First-principles data

Task: estimate the SCAN result for Cr2NaKSe4 (C2/m) (spin polarization neglected).
Answer: volume 19.8 Å³/atom

Q: What does MACE-MPA-0 (machine-learned potential) give for platinum monogermanide (F-43m)?
A: The volume is 21.8 Å³/atom.
Measurements on PtGe (Pnma) find a volume of 16.08 Å³/atom (diffraction).

Task: estimate the rev-vdW-DF2 result for PbSiCSn (Pmm2) ([010] axis strained uniaxially by -1%).
Answer: volume 22.5 Å³/atom

Q: What does r2SCAN+D4 give for GaB2N2P (P3m1)?
A: The volume is 9.4 Å³/atom.

Q: What does PBE give for wurtzite ZnSe (P63mc)?
A: The volume is 23.7 Å³/atom.
Experimentally, it has a volume of 22.39 Å³/atom (diffraction).

Task: estimate the PBEsol result for 4H-silver (P63/mmc).
Answer: volume 16.7 Å³/atom
As measured, it has a volume of 18.04 Å³/atom (diffraction).

Task: estimate the PBEsol result for NbTaAl2O8 (Cm).
Answer: volume 11.8 Å³/atom

Q: What does GFN1-xTB (tight binding) give for ordered Sn0.2Ge0.8 (R3m) ((010) biaxial strain, ε = +1.2%)?
A: The volume is 26.2 Å³/atom.

Task: estimate the GFN1-xTB (tight binding) result for cubic boron arsenide.
Answer: volume 13.1 Å³/atom
In the lab, BAs (F-43m) shows a volume of 13.63 Å³/atom (diffraction).

Task: estimate the PBE+D3(BJ) result for V2W2S3Se5 (P3m1).
Answer: volume 18.5 Å³/atom

Task: estimate the PET-OMat-S (machine-learned potential) result for TiCo2Al2 (I4/mmm) (+1% biaxial strain in the (001) plane).
Answer: volume 13.5 Å³/atom

Task: estimate the SevenNet-0 (machine-learned potential) result for GaInBi2O6 (P-6m2).
Answer: volume 14.8 Å³/atom

Task: estimate the CHGNet 0.3.0 (machine-learned potential) result for CuAg7O4 (R-3m) (-2% biaxial strain in the (10-10) plane).
Answer: volume 17.8 Å³/atom

Task: estimate the MACE-MPA-0 (machine-learned potential) result for Rh2O3(II)-type alumina.
Answer: volume 8.5 Å³/atom
In the lab, Al2O3 (R-3c) shows a volume of 8.50 Å³/atom (diffraction).

Q: What does PBEsol give for Nb2TaLi3O9 (Cmmm)?
A: The volume is 12.1 Å³/atom.

Q: What does MACE-MPA-0 (machine-learned potential) give for Lu3TaO7 (C2221)?
A: The volume is 12.9 Å³/atom.

Q: What does PBEsol give for ordered CdS0.5Se0.5 (P4/mmm)?
A: The volume is 21.1 Å³/atom.

Q: What does PBE give for Ag5In3O4 (C2/m)?
A: The volume is 20.4 Å³/atom.

Q: What does PBE give for HgZnSeTe (Pmm2)?
A: The volume is 29.8 Å³/atom.

Q: What does GFN1-xTB (tight binding) give for silicon carbide (P3m1) (remark: doubtful: it relaxed to a cell whose proportions differ from the given one's by over 8%)?
A: The volume is 12.1 Å³/atom.
Measurements on SiC (27-layer polytype, R3m) find a volume of 10.34 Å³/atom (diffraction).

Task: estimate the PBEsol result for MgPtHf4 (C2/m).
Answer: volume 19.8 Å³/atom

Q: What does r²SCAN give for V2ZrNbSi4 (Pmm2) (at p = 12 GPa)?
A: The volume is 14.1 Å³/atom.

Q: What does EAM (force field) give for CuAl (P-6m2)?
A: The volume is 12.8 Å³/atom.
When CuAl (C2/m) is measured, the volume is 14.03 Å³/atom (diffraction).

Task: estimate the CHGNet 0.3.0 (machine-learned potential) result for PbTiO2S (Amm2) (at 4 GPa).
Answer: volume 15.8 Å³/atom